First-principles data

When ordered ScIn$_{0.5}$Ga$_{0.5}$O$_{3}$ (P$\bar{3}$m1) (+1% biaxial strain in the (0001) plane) is calculated with DFT-PBE, the computed minimum direct band gap is 2.067 eV.
We ran vdW-DF-cx on CuV2S4 (Fd-3m) and found that its net magnetic moment μ is 0.40 Bohr magnetons per atom.
We ran DFT-PBEsol on Li$_{2}$AsCl (P$\bar{6}$m2) (at 6 GPa) (remark: doubtful) and found that its N(E) within ~0.2 eV of E$_{F}$ is 0.105 states/eV per atom.
We ran DFT-PBEsol on a sheet of ZrHfS2Se2 and found that its IP is 5.91 eV.
We ran PW91 on CaF2-type NiSi$_{2}$ and found that its N(E) within ~0.2 eV of E$_{F}$ is 0.305 states/eV per atom, its average v$_{F}$ is 6.905 10⁵ m/s, its isotropic shear modulus μ (Hill approximation) is 46.38 GPa, its Hill Young's modulus E$_{H}$ is 125.5 GPa, its elastic stiffness constant C$_{11}$ is 178.2 GPa and its elastic stiffness constant C$_{12}$ is 124.7 GPa.
When ordered Hf$_{0.75}$Zr$_{0.25}$S$_{1.25}$Se$_{0.75}$ (Cm) (+1% biaxial strain in the (100) plane, other dimensions held) is calculated with r2SCAN+D3(BJ), the computed minimum direct band gap is 1.087 eV.
We ran PET-OMat-S (machine-learned potential) on S (Pm-3m) and found that its polycrystalline longitudinal sound velocity is 6.278 km/s, its transverse wave speed c$_{T}$ in a polycrystalline solid is 2.765 km/s and its Θ$_{D}$ (elastic) is 359.8 K. Experimentally, S (orthorhombic, Fddd) has a Debye temperature of 165 K (0 to 10 K, calorimetric).
We ran DFT-PBE on HfZrO4 (P-4m2) (+3.38% shear strain between [110] and [001]) (remark: doubtful) and found that its direction-averaged hole mass m$_{h}$ (harmonic mean) is 1.649 mₑ.
When CdI2-type MgCl$_{2}$ (+1.5% biaxial strain in the (0001) plane) is calculated with PBEsol+D3(BJ), the direction-averaged hole mass m$_{h}$ (harmonic mean) is 0.940 mₑ, the energy difference ΔE with respect to the unstrained lattice is 2.629 meV atom⁻¹ and the mean in-plane stress (negative in compression) is 1.246 GPa.
We ran DFT-r2SCAN on Sc$_{2}$Ru$_{3}$Ni$_{3}$C$_{2}$ (P$\bar{4}$m2) (+2% biaxial strain in the (001) plane) and found that its volume per atom is 12.7 Å3/atom.
When MgTi2O5 (Cmc21) is calculated with AM05, the volume per atom is 11.5 Å3/atom. In the lab, MgTi2O5 (Cmcm) shows a volume of 11.37 Å³/atom (diffraction).
When Ni3Cu3Sn2 (R-3m) is calculated with PW91, the volume per atom is 13.8 Å3/atom.